First-principles data

Task: estimate the PBEsol result for MnP-type FeP (applied [100]–[001] shear of +4.5%).
Answer: mean nearest-neighbour distance 2.198 Å, shortest P–neighbor distance in the first coordination shell 2.166 Å and first-shell P bond distance (max.) 2.594 Å

Task: estimate the PBE result for Au<sub>2</sub>SnPSb [Amm2, orthorhombic] (remark: doubtful: it includes the strain energy of another functional's geometry).
Answer: formation enthalpy 0.10 eV per atom

Task: estimate the AM05 result for SnTe<sub>2</sub> [Fd-3m, cubic] ((001) plane strained biaxially by -1.5%).
Answer: density of states N(E) averaged over approximately E<sub>F</sub> ± 0.4 eV 0.613 states/eV per atom

Q: What does PET-MAD-S 1.6 (machine-learned potential) give for V<sub>2</sub>O<sub>3</sub> [R-3m, rhombohedral] ((0001) plane strained biaxially by +0.8%)?
A: The volume is 18.4 Å3/atom.
When unstrained V2O3 (R-3c) is measured, the volume is 9.88 Å³/atom (diffraction).

Task: estimate the PBE+U result for Ba<sub>3</sub>CoMnO<sub>6</sub> [R-3c, rhombohedral].
Answer: lattice constant a 10.13 Å and c 11.05 Å

Task: estimate the PBE result for HfSi3C4 [P3m1] (remark: doubtful).
Answer: effective mass of electrons 0.87 m_e

Q: What does LDA give for MnFe2 [P-3m1] (remark: without LO-TO splitting)?
A: The top zone-centre optical mode is 303 1/cm.

Q: What does LAK give for cubic perovskite PbSnO<sub>3</sub>?
A: The bulk modulus K is 170 GPa.

Task: estimate the MACE-MPA-0 (machine-learned potential) result for RbLaSn<sub>2</sub>O<sub>6</sub> [P4/mmm, tetragonal] ((100) plane strained biaxially by -0.75%).
Answer: volume 13.8 Å3/atom

Task: estimate the PBEsol result for Al<sub>3</sub>PAs<sub>2</sub> [Imm2, orthorhombic] (ε = -1.5% along [010], all other strain components zero).
Answer: theoretical bandgap 1.24 eV

Task: estimate the PBEsol result for wurtzite BN (+1.5% axial strain in the [0001] direction).
Answer: theoretical bandgap 4.92 eV
In the lab, unstrained BN (hexagonal, P63/mmc) shows a band gap of 5.96 eV (quasi-direct).

Q: What does PBE give for FeCo<sub>3</sub>B<sub>4</sub> [Pm, monoclinic]?
A: The density of states N(E) averaged over approximately E<sub>F</sub> ± 0.2 eV is 0.498 states/eV per atom, the degree of spin polarisation around E<sub>F</sub> is -46.93 % and the maximum local spin moment is 1.024 μ_B.